PET-OMAD-S (machine-learned potential) gives Ta4W [R-3m] a minimum optical phonon frequency ω_min at the Γ point (imaginary modes negative) of 102.2 cm^-1.

GLLB-SC predicts that monoclinic Hf1 S3 Se1 Zr1 [#6] (-1% [001] uniaxial strain) has a calculated direct band gap of 1.856 eV.

GGA-PBEsol gives tetragonal Al2 Cd1 Zn2 [#139] a B0 of 70 GPa.

GGA-PBEsol gives VTiSiC3 [P3m1] an atomic volume of 11 Å^3/atom.

r²SCAN gives cubic Ag2 Cu1 La1 [#216] an average DOS within approximately ±0.2 eV of the Fermi level of 0.596 states/eV per atom and an average Fermi velocity of 4.691 10⁵ m/s.

LDA gives monoclinic Mg3 N6 Nb1 Ta2 [#12] an average DOS within approximately ±0.4 eV of the Fermi level of 0.312 states/eV per atom.

GGA-PBEsol gives cubic Ag1 Al1 C4 N4 [#215] a minimum optical phonon frequency ω_min at the Γ point (imaginary modes negative) of 45.38 cm^-1, a one-third of the trace of the high-frequency dielectric tensor of 2.374, an isotropically averaged refractive index n(λ → ∞) of 1.541 and an extraordinary minus ordinary refractive index of 0.000.

LDA gives cubic antiperovskite Mg3NSb (15 GPa) a calculated direct band gap of 0.855 eV. In experiments on Mg3NSb (Pm-3m), the smallest direct gap is 1.3 eV (film, 295 K, optical absorption onset).

LDA predicts that orthorhombic Cl1 Sc1 Se1 [#59] has a calculated bandgap of 1.0 eV.

HSE06+D3 predicts that 3R-ZnIn2S4 ((0001)-plane biaxial strain: +1%) (remark: without LO-TO splitting) has a top zone-centre optical mode of 376 cm^-1.

HSE predicts that hexagonal Mo1 N4 Ru1 Ti2 [#187] has an average DOS within approximately ±0.2 eV of the Fermi level of 0.403 states/eV per atom.

HSE gives Li3ErBi2 [P-3m1] a calculated bandgap of 0.0 eV.

EAM (force field) predicts that hexagonal close-packed Ru (-3% [11-20] uniaxial strain) has a minimum optical phonon frequency ω_min at the Γ point (imaginary modes negative) of 132.2 cm^-1.

MACE-MPA-0 (machine-learned potential) gives tetragonal Ba5 In1 [#123] a shear modulus (VRH average) of 6.88 GPa, a polycrystalline Young's modulus (Hill) of 17.55 GPa, a C11 of 23.94 GPa, a C12 of 7.55 GPa, a C13 of 10.09 GPa and a C33 of 15.62 GPa.

r2SCAN+rVV10 gives Cr2AlGaS6 [Cm] a mass density of 3.382 g/cm³, an average nearest-neighbour interatomic distance of 2.276 Å, an a-axis lattice constant of 18.36 Å, a cell length b of 3.597 Å, a lattice parameter c of 5.845 Å and a cell angle beta (conventional cell) of 90.59 °.

HSE gives CuHg2GaTeSe2S [P1] an atomic volume of 26 Å^3/atom.